First-principles data

Compound; Symmetry; System; Method; Remark; Result; lab value
Cr2AlBi; P21; +3% (001) biaxial strain, out-of-plane dimension fixed; LDA; -; "avg. NN distance rNN 2.562 Å; shortest Bi–neighbor distance in the first coordination shell 2.633 Å; maximum distance from Bi to its first-shell neighbors 3.292 Å"; -
HgZnSSe; P3m1; biaxial ε∥ = +1.6%, (0001) plane; PET-MAD-S 1.6 (machine-learned potential); -; atomic volume 24.9 Å3/atom; -
Cd2InGa3O8; R-3m; biaxial ε∥ = -1.2%, (0001) plane; PBEsol; -; computed band-gap energy 1.33 eV; -
SnSSe; -; sheet; HSE06; doubtful; electron affinity (EA) 5.28 eV; -
Rb3CsCl3I; Pm-3m; +2% uniaxial deformation along [110]; PBE; -; computed minimum direct band gap 4.344 eV; -
LiNbO3-type ZnGeO3; R3c; -; PBEsol; -; "crystallographic density Dx 6.447 g/cm3; avg. NN distance rNN 1.900 Å; unit-cell parameter a 5.035 Å; unit-cell edge length c 13.09 Å; average of the 6 shortest interatomic distances from the Ge site 1.921 Å"; -
AlIn3O6; Cm; -; PBE; -; computed minimum direct band gap 1.338 eV; -
GaAlSb2; Cm; +1% biaxial strain in the (001) plane; PBE; -; "near-Fermi-level density of states (DOS, window half-width ≈ 0.2 eV) 0.407 states/eV per atom; strain-induced change in total energy 1.255 meV per atom; average in-plane stress (tensile positive) 0.802 GPa"; -
YGaAlN3; Cm; +1.5% uniaxial strain along [100]; PBE; -; "directional harmonic mean hole mass ⟨1/mh*⟩⁻¹ 1.291 mₑ; strain-induced change in total energy 1.430 meV per atom; σ (uniaxial, tension positive) 2.415 GPa"; -
rocksalt CsF; -; biaxial ε∥ = +3%, (001) plane; GW (G₀W₀@PBEsol); -; computed minimum direct band gap 8.470 eV; -
PtAgCuTa; Pmmm; -; PET-OMat-S (machine-learned potential); -; lowest ω_opt(Γ) (< 0 if imaginary) -73.91 cm⁻¹; -
ZrCo3B2; P6/mmm; -; PBE; -; "unit-cell parameter a 4.845 Å; unit-cell edge length c 3.046 Å; crystallographic density Dx 7.770 g/cm3; avg. NN distance rNN 2.189 Å"; a = 4.863, c = 3.043 Å (diffraction)
In2Al2NAs3; Pm; -; PET-OMat-S (machine-learned potential); -; atomic volume 21.9 Å3/atom; -
2H-WSe2; -; biaxial ε∥ = -1%, (0001) plane; PBE+D3(BJ); -; atomic volume 19.6 Å3/atom; unstrained WSe2 (P63/mmc): volume = 20.26 Å³/atom (diffraction)
rocksalt RbH; -; biaxial ε∥ = -3%, (001) plane; GW (G₀W₀@PBE); -; computed minimum direct band gap 5.199 eV; unstrained RbH (Fm-3m): band gap = 4.91 eV (powder, optical transmission)
Hf2NTe; Pmm2; -; vdW-DF2; -; "near-Fermi-level density of states (DOS, window half-width ≈ 0.2 eV) 0.504 states/eV per atom; mean magnitude of the group velocity on the Fermi surface 3.275 10⁵ m/s"; -
2H-Au; -; -; LDA; -; lowest ω_opt(Γ) (< 0 if imaginary) 47.42 cm⁻¹; -
wurtzite CdTe; -; at 1 GPa; HSE06@PBE; -; computed minimum direct band gap 1.388 eV; CdTe (P63mc): band gap = 1.47 eV (film, UV-Vis absorption)
Hf2ZrGeO8; Amm2; -; PBEsol+U; -; computed band-gap energy 2.32 eV; -
MgZn3O4; P-4m2; -; r2SCAN+rVV10; -; atomic volume 11.7 Å3/atom; -
8H-SiC; P63mc; -0.75% uniaxial deformation along [11-20]; HSE06; -; computed band-gap energy 2.61 eV; unstrained SiC (8H, P63mc): band gap = 2.86 eV (indirect, exciton gap)
VMoN2; P-6m2; -; WC; doubtful: it includes the strain energy of another functional's geometry; formation enthalpy -0.92 eV atom⁻¹; -
Mo3ReS4Te4; Pm; biaxial ε∥ = +1.6%, (001) plane; r2SCAN+D3(BJ); -; "unit-cell parameter a 6.045 Å; unit-cell edge length b 3.339 Å; unit-cell edge length c 12.91 Å; crystallographic density Dx 7.103 g/cm3; avg. NN distance rNN 2.527 Å; shortest Re–neighbor distance in the first coordination shell 2.436 Å"; -
Ni3SO6; R3; -; MACE-MPA-0 (machine-learned potential); not the ground state; C44 82.45 GPa; -